Calculated properties

Calculations on SiSn (P-6m2, hexagonal) with GFN1-xTB (tight binding) yield a V/N of 27.2 Å³ per atom.
With SevenNet-0 (machine-learned potential), we obtain for WMo7N8 (Cm) (+3% biaxial strain in the (010) plane) a V/N of 10.7 Å³ per atom.
Calculations on Ti2CN (P-3m1, trigonal) (+2.25% uniaxial strain along [0001]) with DFT (PBEsol) yield a DOS near E_F (about ±0.2 eV) of 0.410 states/eV per atom and an average Fermi velocity of 3.768 10⁵ m/s.
With WC, we obtain for CuPt-ordered InGaSb2 (R3m) a V/N of 32.2 Å³ per atom.
With DFT (PBE), we obtain for SnSi3Ge4 (Pmm2, orthorhombic) (+2% biaxial strain in the (001) plane) (remark: without LO-TO splitting) a highest phonon wavenumber at q = 0 (without LO–TO splitting) of 378 cm-1.
With r2SCAN+rVV10, we obtain for Ta2O5 (Cm, monoclinic) a m_e* of 2.39 mₑ.
Calculations on Heusler AuAgZn2 (+2.4% biaxial strain in the (001) plane) with DFT (PBEsol) yield a V/N of 15.3 Å³ per atom. Experimentally, unstrained AuAgZn2 (Fm-3m) has a volume of 15.60 Å³/atom (diffraction).
Calculations on NbAs (I4_1md, tetragonal) with r2SCAN meta-GGA yield a bulk modulus B_0 of 171 GPa. Experimentally, it has a bulk modulus of 180 GPa (tetragonal, high-pressure XRD).
Calculations on GaAl2B2N5 (R3m) with SevenNet-l3i5 (machine-learned potential) (remark: without LO-TO splitting) yield a highest phonon wavenumber at q = 0 (without LO–TO splitting) of 1104 cm-1.
Calculations on GaAlP2 (P-4m2, tetragonal) (-0.8% biaxial strain in the (100) plane) with r2SCAN+D3(BJ) yield a harmonic mean of the directional hole effective masses of 0.297 mₑ.
Calculations on CsCl-type RuSi (Pm-3m, cubic) with DFT (PBEsol) yield an E_form of -0.71 eV atom⁻¹. In experiments on RuSi (phase not stated), the formation enthalpy is -67 kJ/mol (298 K).
Calculations on GaAlAsSb (R3m, rhombohedral) (+2% biaxial strain in the (10-10) plane) with r2SCAN+D3(BJ) yield a V/N of 26.2 Å³ per atom.
Calculations on LaCeBr6 (P-6) (-2% uniaxial strain along [11-20]) with PET-OMat-S (machine-learned potential) yield a V/N of 31.7 Å³ per atom.
With HSE06 hybrid DFT, we obtain for NaMnH3 (Pm-3m, cubic) (-1.5% biaxial strain in the (111) plane) (remark: not the ground state) a largest single-site spin moment (m_max) of 4.177 Bohr magnetons.
Calculations on gamma′-Co4N (spins ferromagnetic) with DFT (PBEsol) yield a net magnetic moment μ of 1.23 μB per atom.
With PET-OMat-S (machine-learned potential), we obtain for IrPtPd2Si4 (Pm) a bulk modulus B_0 of 166 GPa.